| crystal | symmetry | system | method | remark | result | experiment |
|---|---|---|---|---|---|---|
| 2H-BaMnO3 | P63/mmc | - | DFT-r2SCAN | - | weighted surface energy of the Wulff shape 0.81 J/m^2; fraction of the Wulff shape covered by the predominant {hkl} family 67 %; degree of flatness of the equilibrium particle shape 1; elongation ratio of the Wulff shape 2.05; Wulff crystal sphericity 0.87; formation energy of a 5-nanometer particle -2.526 eV atom⁻¹ | - |
| KZnH<sub>3</sub> (potassium zinc hydride) | C2/c | - | DFT-HSE06 | - | computed energy gap 5.37 eV | - |
| PbMgTeO6 | P42nm | - | DFT-r2SCAN | - | mass density 7.00 g/cm³; cohesive energy 4.17 eV atom⁻¹ | - |
| In<sub>2</sub>Ti<sub>4</sub>N<sub>3</sub> (indium titanium nitride) | P-3m1 | - | r2SCAN, for its lowest face | - | surface energy γ 0.51 J/m^2; work function 3.90 eV | - |
| K2Mo3O10 | C2/c | - | r2SCAN0 | - | V/N 16.1 Å³/atom | volume 16.02 Å³/atom (diffraction) |
| Cs2LaSb4O12Cl | R-3 | - | DFT-HSE06 | - | computed smallest valence-to-conduction band separation at the same k-point 4.10 eV | - |
| LiBi2Te4 | R-3m | - | r2SCAN+rVV10 | - | formation enthalpy -0.38 eV atom⁻¹ | - |
| BiScO<sub>3</sub> (bismuth scandate) | C2/c | neutral bismuth-site vacancy, Bi-rich | DFT-r2SCAN | - | defect formation energy 5.99 eV | - |
| K<sub>2</sub>PdSe<sub>2</sub> (potassium palladium selenide) | Immm | - | the study of doping limits (r2SCAN+rVV10, against HSE06's band edges) | - | p-type doping limit above the VBM -1.03 eV; n-type dopability limit below the conduction-band minimum (CBM) -0.48 eV | - |
| KRh<sub>2</sub>Sb<sub>2</sub> (potassium rhodium antimonide) | P4/nmm | - | r2SCAN+rVV10 | the magnetic order is undecided | magnetization M 0.04 Bohr magnetons per atom | - |
| Ba<sub>3</sub>(O<sub>2</sub>)<sub>7</sub> | Cmmm | - | DFT-PBEsol | the magnetic order is undecided | maximum magnetic moment on an individual atom 0.42 μB; magnetic polarization J 0.00 T; spin polarization ratio at the Fermi energy (absolute value) 0.00 %; magnetic energy difference ΔE = E<sub>other</sub> − E<sub>FM</sub> (lowest-energy other order) -1 meV per magnetic atom | - |
| Ba<sub>2</sub>MgSnTe<sub>4</sub> (barium magnesium tin telluride) | P2/m | - | DFT-r2SCAN | - | mass density 5.28 g/cm³; decomposition energy (negative if stable) 104 meV/atom; cohesive energy 3.55 eV atom⁻¹ | - |